Simulation summary

Crystal  Symmetry  System  Theory  Remark  Result  expt.
MoP  P-6m2  -1% biaxial strain in the (11-20) plane  HISS  -  volume 14 Å³ per atom  unstrained MoP (P-6m2): volume 14.35 Å³/atom (diffraction)
La2Cu2GeZn  P-6m2  -  r2SCAN  -  formation energy -0.5 eV per atom  -
GaAl3N2P2  P3m1  +3% equibiaxial strain in (0001)  WC  -  volume 16 Å³ per atom  -
LiAgB2S4  I-4  -  PET-OMat-S+D3(BJ) (machine-learned potential)  -  shear modulus (Hill average) 31.28 GPa; Young's modulus (Hill average) 83.94 GPa; highest zone-centre vibration of the computed cell 675.3 cm⁻¹; energy of mixing from LiBS2 and AgBS2 in the I-42d structure 1.183 meV/atom; Poisson's ratio (Hill average) 0.342; longitudinal speed of sound in a polycrystal 5.971 km/s  -
rock-salt gallium nitride  Fm-3m  -  HSE06  -  computed smallest direct gap 4.191 eV  GaN (P63mc): band gap 3.4 eV (bulk)
BeZn2Te3  P3m1  -  HISS+SOC  -  computed band gap 2.7 eV  -
Cd4ZnS5  R3m  -  r2SCAN  without LO-TO splitting  highest zone-center phonon frequency 326 cm⁻¹  -
Lu3ScS3O4  Amm2  -  rev-vdW-DF2  doubtful: it includes the strain energy of another functional's geometry  formation energy -3.0 eV per atom  -
Au2HgGeS2Te2  C2  -  PBEsol  -  mean distance from the Au site to its 4 nearest neighbours 2.785 Å  -
ZrPdSn  F-43m  (111) in-plane biaxial strain of +2%, no out-of-plane cell relaxation  r2SCAN  -  mean distance to the nearest neighbour 2.764 Å; shortest distance from Zr to its first shell of neighbours 2.761 Å; longest distance from Zr to its first shell of neighbours 2.801 Å  -
Ir7Sn  Fm-3m  -  LDA  -  density of states within about 0.2 eV of the Fermi level 0.804 states/eV per atom  -
Cs2SrMnBr6  P-3m1  -  PET-OMat-S (machine-learned potential)  -  volume 41 Å³ per atom  -
Pb4CdS3Se2  I4mm  -  r2SCAN  without LO-TO splitting  highest zone-center phonon frequency 221 cm⁻¹  -
SrCoO6Cl  P312  -  PBEsol  -  lowest optical phonon at the zone centre (negative if imaginary) 125.4 cm⁻¹  -
Sc4PdNi2Cu  R-3m  -  HSE06  -  density of states within about 0.2 eV of the Fermi level 0.474 states/eV per atom; shear modulus (Hill average) 47.70 GPa; Young's modulus (Hill average) 124.7 GPa; elastic constant C11 168.1 GPa; elastic constant C12 77.60 GPa; elastic constant C13 77.67 GPa  -
Hg2Be4S3Se3  P3m1  -  PBEsol+D3  -  hole mass (harmonic mean over directions) 0.594 m_e  -
CuScSe2  P4/mmm  -  PET-OMat-S (machine-learned potential)  -  formation energy -0.9 eV per atom  -
Zr2TiMo3N6  P312  -  PET-OMat-S (machine-learned potential)  -  shear modulus (Hill average) 162.0 GPa; Young's modulus (Hill average) 407.8 GPa; elastic constant C11 434.5 GPa; elastic constant C12 166.6 GPa; elastic constant C13 186.9 GPa; elastic constant C33 628.2 GPa  -
RbScTe2  P-3m1  -  PBEsol  -  elastic constant C13 18.90 GPa; elastic constant C33 66.63 GPa; elastic constant C44 19.46 GPa; Poisson's ratio (Hill average) 0.258; longitudinal speed of sound in a polycrystal 3.451 km/s; transverse speed of sound in a polycrystal 1.970 km/s  -
CaOsPtSi2  I-4m2  -  PBEsol  -  lowest optical phonon at the zone centre (negative if imaginary) 123.1 cm⁻¹  -
TiSnS4  P3m1  -3% equibiaxial strain in (0001)  PET-OMat-S+D3(BJ) (machine-learned potential)  -  energy relative to the unstrained cell 19.90 meV/atom; mean in-plane stress, positive in tension -5.324 GPa  -
GaAl2N3  P63mc  +0.5% equibiaxial strain in (0001)  SCAN+rVV10  -  volume 11 Å³ per atom  -
ScInS2  P63/mmc  -  PBEsol  without LO-TO splitting  highest zone-center phonon frequency 360 cm⁻¹  -
K3AlGa2O6  C2/m  -  PBEsol  -  volume 12 Å³ per atom  -